Crystal	Symmetry	Case	Theory	Result	lab value
Mn7Cr	I4/mmm	-	MACE-MPA-0 (machine-learned potential)	V/N 11.2 Å³ per atom	-
Bi3Be4Cs	P4/mmm	-	LDA (VWN)	density of states within about 0.2 eV of the Fermi energy 0.070 states/eV per atom	-
PbO2 (lead(IV) oxide)	I4_1/amd	biaxially strained by +2% in the (100) plane	HSEsol	V/N 15.7 Å³ per atom	unstrained PbO2 (P42/mnm): volume 13.88 Å³/atom (diffraction)
PdNb	P2/m	-	GGA-PBEsol	lowest zone-centre optic mode frequency (negative when imaginary) 78.07 cm⁻¹; reflectivity at 589 nm 63.04 %; real refractive index (589 nm) 2.853; k at 589 nm 4.004; real refractive index (193 nm) 1.259; k at 193 nm 2.558	-